Computed values

double perovskite strontium aluminum niobate; r²SCAN; length of lattice vector a: 7.787 Å; ρ: 5.501 g/cm³; average nearest-neighbor distance: 2.087 Å; distance from niobium to the closest atom in its first coordination shell: 1.982 Å; longest Nb–neighbour distance in the first coordination sphere: 1.982 Å; vs experiment: a = 7.786 Å (experimental cell edge)
CaPtN in P4_2/mmc, +4.5% biaxial strain in the (110) plane, other dimensions held; r²SCAN; density of states within about 0.2 eV of the Fermi energy: 0.310 states/eV per atom; strain energy per atom: 44.26 meV per atom; mean in-plane stress (negative in compression): 8.523 GPa
C15 TaCr2, -2% uniaxial strain along [111]; BEEF-vdW; density of states within about 0.2 eV of the Fermi energy: 1.032 states/eV per atom; strain energy per atom: 4.126 meV per atom; σ_uniaxial (tensile > 0): -4.748 GPa
Mg2Nb2Se7 in C2/m; HSE06 (remark: without LO-TO splitting); highest optical phonon frequency at Γ: 314 1/cm
Cu3TaS2Te2 in Cmm2; LDA (remark: doubtful: it includes the strain energy of another functional's geometry); formation energy from the elements: -0.42 eV atom⁻¹
Li3H3I2ClBr3 in Cm, +1% biaxial strain in the (001) plane, other dimensions held; r²SCAN (remark: without LO-TO splitting); highest optical phonon frequency at Γ: 2757 1/cm
MoRhAl in I4mm; HSE06; calculated E_g: 0.00 eV
In3AlN3P in Cm; HSE06; cell volume per atom: 16.1 Å3/atom
Ca2Pd2In in Immm; rev-vdW-DF2 (remark: doubtful: it includes the strain energy of another functional's geometry); formation energy from the elements: -0.68 eV atom⁻¹
palladium tetrafluoride (PdF4) in Fdd2, +2.4% biaxial strain in the (001) plane; r²SCAN; length of lattice vector a: 9.379 Å; unit cell dimension b: 9.652 Å; ρ: 4.768 g/cm³; average nearest-neighbor distance: 1.888 Å; distance from palladium to the closest atom in its first coordination shell: 1.843 Å; longest Pd–neighbour distance in the first coordination sphere: 2.037 Å; vs experiment: PdF4 (Fdd2): a = 9.37 Å (296 K, X-ray powder diffraction, on the paper's own axes)
TaIrSi in F-43m; WC; CBM effective mass: 0.24 m_e
ScAgGaSn in Pmmm; r²SCAN; length of lattice vector a: 4.155 Å; unit cell dimension b: 4.316 Å; c: 4.341 Å; ρ: 7.281 g/cm³; average nearest-neighbor distance: 2.995 Å
Ca2HgGe in Fm-3m; r²SCAN (remark: doubtful: the gap is so narrow that the bands may be crossed or inverted); calculated E_g: 0.03 eV
rock-salt cadmium(II) sulfide in Fm-3m, +0.5% biaxial strain in the (110) plane; LDA; calculated E_g: 0.00 eV; vs experiment: unstrained CdS (wurtzite, P63mc): band gap 2.45 eV
K2YCoO4 in Pm; r2SCAN+rVV10; calculated E_g: 0.27 eV
Ba2Ca2BiTe2Br in I4/mmm; SCAN+rVV10; hole effective mass (harmonic mean over directions): 0.306 m_e
selenium (Se) in C2/m, at 2 GPa; HSE06+D3(BJ); calculated E_g: 0.00 eV; vs experiment: Se (hexagonal (grey, metallic), P3121) at ambient pressure: band gap 1.79 eV (300 K)
V6N2O in P-31m; r2SCAN+rVV10; density of states within about 0.2 eV of the Fermi energy: 0.718 states/eV per atom
NaBiHf2O6 in Imm2, +2% uniaxial strain along [001], other dimensions held; HISS+SOC; calculated minimum vertical band gap: 4.921 eV; strain energy per atom: 3.188 meV per atom; σ_uniaxial (tensile > 0): 3.876 GPa
Mg2TaN3 in C2/c; LDA+SOC; calculated E_g: 1.53 eV
ZrVAl2 in P4/mmm; MACE-MPA-0 (machine-learned potential); elastic stiffness constant C44: 102.6 GPa; VRH Poisson's ratio: 0.299; polycrystalline longitudinal sound velocity: 6.078 km s⁻¹; transverse acoustic velocity v_T in polycrystalline form: 3.252 km s⁻¹; Debye temperature derived from elastic moduli: 423.1 K
ZnGa3Ge4 in Imm2; r²SCAN; density of states within about 0.2 eV of the Fermi energy: 0.370 states/eV per atom
ScGa2AlN4 in P-4m2, -1% biaxial strain in the (110) plane; r²SCAN; strain along the (110) plane normal: 1.165 %
Cd2Zn3S2Se3 in R3m, -1% biaxial strain in the (11-20) plane; r²SCAN; strain energy per atom: 1.611 meV per atom; mean in-plane stress (negative in compression): -1.091 GPa